Calculated properties

Compound & Space group & System & Method & Remark & E_f [eV atom⁻¹] & experiment \\
\hline
La2OSe2 & P2_1/c, No. 14 & - & DFT-PBEsol & - & -2.6 & - \\
Ga3Sc2AlP5N & P31m, No. 157 & - & r2SCAN+rVV10 & doubtful: it includes the strain energy of another functional's geometry & -0.6 & - \\
Ca12Si3GeO4 & Pmm2, No. 25 & - & SevenNet-0+D3(BJ) (machine-learned potential) & - & -1.6 & - \\
Pt2GeSi & Pmma, No. 51 & - & WC & doubtful: it includes the strain energy of another functional's geometry & -0.5 & - \\
BAs & P-6m2, No. 187 & - & DFT (LDA) & - & 0.4 & - \\
Bi4Sb2Te6S3 & - & sheet & vdW-DF-C09 & doubtful: it includes the strain energy of another functional's geometry & -0.2 & - \\
CaMg3Te8 & R-3, No. 148 & - & DFT-PBEsol & - & -0.7 & - \\
Ga3AlN4 & Cm, No. 8 & - & WC & doubtful: it includes the strain energy of another functional's geometry & -1.0 & - \\
Ti4Ta2NbVSi8 & Cmmm, No. 65 & - & DFT-PBE & - & -0.4 & - \\
InGa2Al2As5 & R3m, No. 160 & - & DFT (LDA) & - & -0.3 & - \\
DyCoSi & Pnma, No. 62 & - & DFT-PBE & - & -0.7 & - \\
CaZnCd2O4 & P-42m, No. 111 & - & DFT (r2SCAN) & - & -1.7 & - \\
ZnPS3 & C2/m, No. 12 & freestanding sheet, 1 layer thick & PET-MAD-S 1.6 (machine-learned potential) & doubtful: it includes the strain energy of another functional's geometry & -0.5 & - \\
SnSi3 & P3m1, No. 156 & - & LAK & doubtful: it includes the strain energy of another functional's geometry & 0.2 & - \\
K6SO5 & P31m, No. 157 & - & DFT (LDA) & - & -1.4 & - \\
HfZr7C8 & C2/m, No. 12 & - & DFT (r2SCAN) & - & -1.1 & - \\
Fe4AlGeO8 & F-43m, No. 216 & - & DFT-PBE & doubtful: it includes the strain energy of another functional's geometry & -1.5 & - \\
ilmenite LiNbO3 & - & - & DFT-PBE & doubtful: it includes the strain energy of another functional's geometry & -2.6 & LiNbO3 (rhombohedral, R3c): formation enthalpy = -1342 kJ/mol (powder, 298 K, oxide melt solution calorimetry with thermochemical cycle) \\
SnSiGe2O8 & Pmmm, No. 47 & - & DFT-PBEsol & - & -1.9 & - \\
Cd3Hg2SeTe4 & I-4m2, No. 119 & - & DFT-PBE & - & -0.4 & - \\
2H β-GaSe & - & - & DFT (LDA) & doubtful: it includes the strain energy of another functional's geometry & -0.5 & GaSe (P-6m2): formation enthalpy = -159 kJ/mol (298 K) \\
Pt2AuAg & C2/m, No. 12 & - & PET-OMAD-S (machine-learned potential) & - & 0.0 & - \\
In2SeS & P6_3mc, No. 186 & freestanding sheet, 1 layer thick & SevenNet-l3i5 (machine-learned potential) & doubtful: it includes the strain energy of another functional's geometry & -0.5 & - \\
BiSbTeSe2 & - & freestanding sheet & DFT-PBE & - & -0.3 & - \\
Al2PAs & P-4m2, No. 115 & - & PBE+D3 & doubtful: it includes the strain energy of another functional's geometry & -0.6 & - \\
Na4SiGeS5O & Cm, No. 8 & - & SevenNet-l3i5 (machine-learned potential) & - & -1.1 & - \\
SiGe5N8 & R-3m, No. 166 & - & PBE+D3(BJ) & doubtful: it includes the strain energy of another functional's geometry & -0.2 & - \\
ScInN2 & C2, No. 5 & - & PET-OMat-S+D3(BJ) (machine-learned potential) & - & -1.0 & - \\
IrRh2Al3 & P-3m1, No. 164 & - & vdW-DF-cx & doubtful: it includes the strain energy of another functional's geometry & -1.0 & - \\
CdMg2O3 & R3, No. 146 & - & DFT-PBEsol & - & -2.1 & - \\
InGa3Al2As6 & Pm & - & DFT-PBEsol & - & -0.3 & - \\
LuLa & P-6m2, No. 187 & - & DFT (r2SCAN) & - & 0.1 & - \\